Simulation summary

## ordered W0.5Mo0.5S3 [P4/mmm]
DFT-PBE results
density of states within about 0.2 eV of the Fermi level: 0.659 states/eV per atom

## Cr3Si-type triniobium aluminide, +1% uniaxial strain along [110]
DFT-PBE results
remark: doubtful: the cells may differ in a second way, such as a distortion that only some of them made, so their differences needn't come from the stated change
density of states within about 0.2 eV of the Fermi level: 1.429 states/eV per atom
energy relative to the unstrained cell: -2.086 meV/atom
uniaxial stress, positive in tension: -0.149 GPa

## L12 Pt3Ti
DFT-PBEsol results
remark: doubtful
density of states within about 0.2 eV of the Fermi level: 0.361 states/eV per atom

## Ge2InSbTe5 [P3m1]
rev-vdW-DF2 results
density of states within about 0.2 eV of the Fermi level: 0.336 states/eV per atom

## ordered Cu3P0.5As0.5 [P4/mmm]
DFT-PBEsol results
density of states within about 0.2 eV of the Fermi level: 0.296 states/eV per atom

## CdNiPt2 [C2/m], -0.5% biaxial strain in the (010) plane
DFT-PBE results
density of states within about 0.2 eV of the Fermi level: 1.066 states/eV per atom
mean Fermi velocity: 3.022 10⁵ m/s
energy relative to the unstrained cell: 0.501 meV/atom
mean in-plane stress, positive in tension: -1.233 GPa

## CoTiSi [P-62m], -1% uniaxial strain along [1-100]
DFT-PBE results
density of states within about 0.2 eV of the Fermi level: 0.734 states/eV per atom
energy relative to the unstrained cell: 1.007 meV/atom
uniaxial stress, positive in tension: -2.421 GPa

## Cu6GaPb [Pmm2], -1% uniaxial strain along [100]
optB88-vdW results
density of states within about 0.2 eV of the Fermi level: 0.291 states/eV per atom
energy relative to the unstrained cell: 0.370 meV/atom
uniaxial stress, positive in tension: -0.958 GPa

## AuIn2Sb3 [P-3m1]
DFT-PBEsol results
density of states within about 0.2 eV of the Fermi level: 0.539 states/eV per atom

## In2NAs [R3m], +1.6% biaxial strain in the (0001) plane, other dimensions held
DFT-PBE results
density of states within about 0.2 eV of the Fermi level: 0.133 states/eV per atom
energy relative to the unstrained cell: 4.709 meV/atom
mean in-plane stress, positive in tension: 2.181 GPa

## Mg3Pd2 [P-3m1], on the lattice of Pd2In3
DFT-PBE results
density of states within about 0.2 eV of the Fermi level: 0.388 states/eV per atom

## tetragonal MnCuAs [P4/nmm], -3% biaxial strain in the (001) plane
DFT-PBE results
density of states within about 0.2 eV of the Fermi level: 0.328 states/eV per atom
largest spin moment on one atom: 3.194 μB
energy relative to the unstrained cell: 11.75 meV/atom
mean in-plane stress, positive in tension: -4.458 GPa
observed: MnCuAs (tetragonal Cu2Sb type, P4/nmm): ordered moment = 3.6 μB (film, for Mn, 300 K, neutron diffraction)

## MoTaSe3Te, nanosheet, +2% biaxial strain in its plane
DFT-PBEsol results
density of states within about 0.2 eV of the Fermi level: 0.566 states/eV per atom
energy relative to the unstrained cell: 8.859 meV/atom
mean in-plane stress, positive in tension: 2.210 N/m

## Bi2Te [P4/nmm], at 1 GPa
DFT (LDA) results
density of states within about 0.2 eV of the Fermi level: 0.584 states/eV per atom

## SnZn5 [R32], at 15 GPa
DFT-PBE results
density of states within about 0.2 eV of the Fermi level: 0.299 states/eV per atom

## rock salt aluminum arsenide [Fm-3m]
LDA+SOC results
density of states within about 0.2 eV of the Fermi level: 0.399 states/eV per atom
mean Fermi velocity: 7.262 10⁵ m/s

## MoWTa [Fmm2]
DFT (LDA) results
density of states within about 0.2 eV of the Fermi level: 0.463 states/eV per atom
mean Fermi velocity: 8.142 10⁵ m/s

## Sn2Cu3Ni2Co [Pm], +3% uniaxial strain along [100], other dimensions held
DFT-PBEsol results
density of states within about 0.2 eV of the Fermi level: 0.624 states/eV per atom
energy relative to the unstrained cell: 6.862 meV/atom
uniaxial stress, positive in tension: 5.619 GPa

## PtZrGe2 [Pmn21]
DFT-PBEsol results
density of states within about 0.2 eV of the Fermi level: 0.393 states/eV per atom

## TlSr2AsCl2 [P-6m2]
DFT-PBE results
density of states within about 0.2 eV of the Fermi level: 0.640 states/eV per atom

## Heusler YAu2In [Fm-3m]
MS2 results
density of states within about 0.2 eV of the Fermi level: 0.412 states/eV per atom
mean Fermi velocity: 8.412 10⁵ m/s

## Ni3Si [Pm-3m], +1% biaxial strain in the (001) plane
WC results
remark: doubtful
density of states within about 0.2 eV of the Fermi level: 0.457 states/eV per atom

## NbHf4 [P-3m1], at 1 GPa
DFT (LDA) results
density of states within about 0.2 eV of the Fermi level: 0.916 states/eV per atom

## AuPdGe2 [Pmn21]
DFT-PBE results
density of states within about 0.2 eV of the Fermi level: 0.388 states/eV per atom

## TiSn2S3Se3 [P3m1]
DFT (LDA) results
density of states within about 0.2 eV of the Fermi level: 0.103 states/eV per atom

## PtVTe4 [P2/m], +1.5% uniaxial strain along [001], other dimensions held
DFT (LDA) results
density of states within about 0.2 eV of the Fermi level: 0.660 states/eV per atom
spin polarisation near the Fermi level: 53.83 %
largest spin moment on one atom: 1.633 μB

## VTi4N5 [R-3m]
DFT (r2SCAN) results
density of states within about 0.2 eV of the Fermi level: 0.453 states/eV per atom

## Al4C2Si [R3m]
DFT (r2SCAN) results
density of states within about 0.2 eV of the Fermi level: 0.289 states/eV per atom

## PtNi3Pb4 [R3m]
DFT-PBE results
density of states within about 0.2 eV of the Fermi level: 0.534 states/eV per atom

## ordered Ga0.75Al0.25As0.25Sb0.75 [P3m1], +2% biaxial strain in the (10-10) plane, other dimensions held
DFT-PBEsol results
density of states within about 0.2 eV of the Fermi level: 0.037 states/eV per atom

## Hg2LaMg [Fm-3m]
DFT-PBE results
density of states within about 0.2 eV of the Fermi level: 0.496 states/eV per atom
mean Fermi velocity: 7.150 10⁵ m/s

## CaIrO3 (calcium iridate) [I4/mcm]
DFT-PBE results
density of states within about 0.2 eV of the Fermi level: 0.504 states/eV per atom